First-principles data

| Compound | Symmetry | Case | Functional | Remark | Theoretical band-gap energy [eV] | experiment |
|---|---|---|---|---|---|---|
| monoclinic GaBr₂ | #12 | at 6 gigapascals | evGW0@PBEsol | - | 4.2 | - |
| HfZrZn2Ga4 | I4/mmm | - | vdW-DF-cx | - | 0.0 | - |
| tetragonal Al₄Co₅Ge | #123 | (100)-layered antiferromagnetic order | PBEsol | - | 0.0 | - |
| monoclinic Ag₂CO₃ | - | under uniaxial strain of +0.75% in the [100] direction | HSE06 | - | 1.9 | unstrained Ag2CO3 (monoclinic, P21/m): band gap = 2.5 eV |
| triclinic C₃H₇SbO₂ | #2 | - | r2SCAN+D3(BJ) | - | 3.9 | - |
| monoclinic ordered InBr₀.₈I₀.₂ | #12 | - | HSE06 | - | 1.8 | - |
| trigonal SnTlSbBr₆ | #149 | (0001) biaxial strain, ε = -1.2% | DD-r2SCANH | - | 3.4 | - |
| monoclinic GaIn₄P₃As₂ | #8 | - | evGW0@r2SCAN | - | 1.2 | - |
| rhombohedral Be₄MgSSe₄ | #160 | (101̄0) biaxial strain, ε = +2% | GW (G0W0@r2SCAN) | - | 3.3 | - |
| tetragonal AlRhTa₄ | #97 | - | LDA | - | 0.0 | - |
| orthorhombic Ag₂SrGeS₄ | #31 | (100) biaxial strain, ε = +1.5% | SCAN+rVV10 | - | 1.7 | unstrained Ag2SrGeS4 (tetragonal Ag2BaGeS4 type, I-42m): band gap = 1.73 eV (powder, diffuse reflectance) |
| cubic CoF₂ | #205 | moments aligned ↑↑↓↓ | LDA | - | 0.0 | - |
| orthorhombic SO₂ | #41 | under uniaxial strain of +2% in the [010] direction | LDA | - | 2.9 | - |
| triclinic Se₂S | #1 | - | TASK | - | 2.3 | - |
| tetragonal Rh₃Ta₂ | #139 | - | PBEsol | - | 0.0 | - |
| monoclinic Ca₅BaO₆ | #12 | +3% equibiaxial strain in (001), other strain components zero | r2SCAN | - | 3.8 | - |
| TlSe-type In₀.₅Ga₀.₅Se | - | (001) biaxial strain, ε = +3.6% | HSE06 | - | 0.3 | - |
| triclinic C₉H₅F₃MoO₃ | #1 | at 8 gigapascals | mTASK | - | 3.9 | - |
| trigonal Pt₂TaS₂Se₄ | #156 | using the TaSn₂S₂Se₄ cell parameters | HSE06 | - | 0.0 | - |
| triclinic C₇H₃ClN₂O₂ | #2 | at 1.5 gigapascals | TASK | - | 3.1 | - |
| monoclinic HfScLu₃N₄ | #8 | strained +4.5% in shear between [010] and [100] | r2SCAN | - | 0.0 | - |
| monoclinic Cu₂SiTe₃ | #8 | - | HSE06 | - | 0.0 | - |
| cubic Ni₇Rh | #225 | (001) biaxial strain, ε = -2.4% | HSE06 | - | 0.0 | - |
| monoclinic AuTa₅ | #12 | - | HSE06 | - | 0.0 | - |
| Mg2CdZnO4 | Pm | -0.8% uniaxial strain along [100] | HSE06@PBE | - | 3.0 | - |
| scheelite-type VYO₄ | - | (100) biaxial strain, ε = -1.2% | PBEsol | - | 2.7 | unstrained VYO4 (I41/amd): band gap = 3.7 eV (host lattice of activated phosphor) |
| CsK2Cr3Te6 | C2/m | spins alternating (100) planes | SCAN0 | doubtful: the k-points may have missed a band edge, or a crossing of bands | 1.6 | - |
| triclinic C₁₆H₁₄IN₃Se₂ | #1 | - | HSE06+D3(BJ) | - | 3.3 | - |
| CdZn3S2Se2 | Cmm2 | on the lattice of PbZn3S2Se2 | HSE06 | - | 1.8 | - |
| hexagonal V₂CO | #194 | - | r2SCAN | - | 0.0 | - |
| hexagonal AlHf₅ | #189 | using the Ti₅Al cell parameters | HSE06 | - | 0.0 | - |
| tetragonal Pt₈Fe | #139 | - | vdW-DF-C09 | - | 0.0 | - |